Calculations on rhombohedral ordered InP$_{0.5}$As$_{0.5}$ (11$\bar{2}$0) in R3m (film 8.6 angstroms in thickness) with DFT-HSE06 yield an E$_{vac}$ − E$_{CBM}$ of 3.8 eV.
With DFT-r2SCAN, we obtain for orthorhombic Mg$_{2}$Hg in Pnma a mean density of states in a window of roughly ±0.4 eV centred on E$_{F}$ of 0.320 states/eV per atom.
Calculations on hexagonal Mg$_{3}$Au (0001) in P6$_{3}$/mmc (film 8.5 angstroms in thickness) with EAM (force field) yield a γ$_{surf}$ of 0.3 J/m2.
With DFT-PBE, we obtain for YAlO3 in R-3c an a-axis lattice constant of 5.305 angstrom and a c-axis length of 12.75 angstrom.
With DFT-r2SCAN, we obtain for monoclinic GaVTe$_{4}$ in P2/m a mean density of states in a window of roughly ±0.4 eV centred on E$_{F}$ of 0.451 states/eV per atom and a maximum local spin moment of 1.662 Bohr magnetons.
Calculations on Cu3Au-type ZrIr$_{3}$ (1 1 1) (film 9.2 angstroms in thickness) with DFT-PBE yield an electron work function of 4.7 eV.
With DFT-r2SCAN, we obtain for B19 TiPd (1 1 0) in Pmma (film 9.6 angstroms in thickness) (remark: doubtful: it includes the strain energy of another functional's geometry) a γ$_{surf}$ of 1.9 J/m2.
With DFT-r2SCAN, we obtain for a neutral Zr-on-Cu antisite in tetragonal TaZrCu in I4mm (supercell size: 27 atoms) a mean density of states in a window of roughly ±0.4 eV centred on E$_{F}$ of 0.865 states/eV per atom.
Calculations on orthorhombic NaTh in Cmmm with PET-MAD-S 1.6 (machine-learned potential) yield an average volume per atom of 31 Å³/atom.
With DFT-PBEsol, we obtain for monoclinic CaCd$_{2}$Sb$_{2}$ in C2/m an average volume per atom of 28 Å³/atom. When CaCd2Sb2 (P-3m1) is measured, the volume is 28.44 Å³/atom (diffraction).
With DFT-r2SCAN, we obtain for monoclinic Al$_{4}$BAs$_{4}$Sb in Cm an a-axis lattice constant of 20.66 angstrom, a b of 3.941 angstrom, a c-axis length of 5.636 angstrom and an angle between the a and c axes of the conventional cell of 105.7 °.
Calculations on a neutral Cs-site vacancy (8-fold site) in tetragonal Cs$_{3}$NbO$_{8}$ in I$\bar{4}$2m (supercell size: 48 atoms) with DFT-r2SCAN yield a net spin magnetisation per cell of 1 Bohr magnetons and a maximum local spin moment of 0.071 Bohr magnetons.
With SevenNet-0 (machine-learned potential), we obtain for tetragonal NaTmO$_{2}$ (0 0 1) in I4$_{1}$/amd (film 7.7 angstroms in thickness) a γ$_{surf}$ of 0.8 J/m2.
Calculations on rhombohedral MgGeN$_{2}$ in R3m with DFT-PBEsol yield an a-axis lattice constant of 3.200 angstrom, a c-axis length of 16.22 angstrom, a mass density of 4.329 g/cm3, an average nearest-neighbor distance of 1.877 angstrom and a minimum distance between any two atoms of 1.760 angstrom. Measurements on MgGeN2 (Pna21) find a density of 4.41 g/cm³ (X-ray density, X-ray powder diffraction).
Calculations on cubic CuAg$_{3}$Br$_{4}$ in P$\bar{4}$3m with DFT-PBEsol yield a calculated band-gap energy of 0.5 eV.
Calculations on a neutral As-site vacancy (site 6 of 6) in trigonal ordered In$_{0.5}$Ga$_{0.5}$As in P3m1 (36-atom supercell, referenced to the pure elements) with DFT (LDA) (remark: doubtful: it includes the strain energy of another functional's geometry) yield a ΔE$_{f}$ of 3.0 eV.
Calculations on monoclinic ordered BiSbSe$_{0.25}$S$_{1.25}$Te$_{1.5}$ in Pm with PBE+D3(BJ) yield a mass density of 6.786 g/cm3, an average nearest-neighbor distance of 2.921 angstrom, an a-axis lattice constant of 7.183 angstrom, a b of 4.147 angstrom, a c-axis length of 19.27 angstrom and an angle between the a and c axes of the conventional cell of 97.17 °.
Calculations on Sr2HfRuO6 in I4/m with SevenNet-0 (machine-learned potential) yield an enthalpy of formation of -2.6 eV/atom.
With DFT-HSE06, we obtain for zinc blende HgTe (1 1 0) (film 11.5 angstroms in thickness) a calculated min. direct gap of 1.007 eV. Experimentally, bulk HgTe (F-43m) has a band gap of 0 eV (a semimetal, at an unstated temperature).
Calculations on the (11-20) surface of Ca2N in R-3m (3.6 Å film) with DFT-r2SCAN yield a γ$_{surf}$ of 0.7 J/m2.
With PBE+D3(BJ), we obtain for a 2D slab of monoclinic ordered In$_{0.75}$Ga$_{0.25}$Se in Pm (2 layers thick) an energy of cleavage of 0.3 J/m2.
Calculations on neutral O in an interstitial position in rhombohedral Hf$_{5}$C$_{4}$N in R$\bar{3}$m (30-atom supercell, referenced to the pure elements) with DFT (LDA) (remark: doubtful: it includes the strain energy of another functional's geometry) yield a ΔE$_{f}$ of -0.1 eV.
Calculations on ZrSn3S8 in P2/m with DFT (LDA) (remark: doubtful: it includes the strain energy of another functional's geometry) yield an enthalpy of formation of -0.8 eV/atom.
With DFT-PBE, we obtain for orthorhombic MoMn (0 1 0) in Cmmm (film 10.6 angstroms in thickness) (remark: doubtful) a mean density of states in a window of roughly ±0.2 eV centred on E$_{F}$ of 1.118 states/eV per atom, a spin polarisation in the vicinity of the Fermi level of 25.81 % and a maximum local spin moment of 2.143 Bohr magnetons.